First-principles data

WC predicts that CeMg2Si2-type BaPd₂As₂ has a calculated energy band gap of 0.00 eV. In the lab, it shows a band gap of 0 eV (a metal, no gap). PBE+D3(BJ) gives NaLiB₂O₄ (I4̄) (under uniaxial strain of -1.2% in the [110] direction) (remark: doubtful: the cell isn't fully relaxed) a calculated energy band gap of 6.95 eV. HSE06@PBE predicts that GaAl3As4 (Amm2) (-1.5% uniaxial strain along [100]) has a calculated energy band gap of 1.89 eV. Measurements on unstrained Ga0.25Al0.75As (alloy, F-43m) find a band gap of 2.0 eV (300 K, indirect, Schottky barrier photoresponse). hybrid DFT (HSE06) gives Ge₂As₂Te₅ (P3̄m1) (P3̄m1 chemical order, 29% hetero-pairs) a calculated energy band gap of 0.51 eV. HSE06@PBE predicts that NaAgO (I4/mmm) (uniaxially strained by +2% along [001], zero transverse strain) has a calculated energy band gap of 2.36 eV. DFT-LDA predicts that ZnGeN₂ (P2₁/c) has a calculated energy band gap of 1.79 eV. Measurements on ZnGeN2 (Pna21) find a band gap of 3.2 eV (powder, diffuse reflectance at room temperature). DFT (PBEsol) predicts that Ca6SnGeO2 (P4/mmm) has a calculated energy band gap of 0.00 eV. DFT (r2SCAN) predicts that AlCl3 (R-3c) has a calculated energy band gap of 4.13 eV.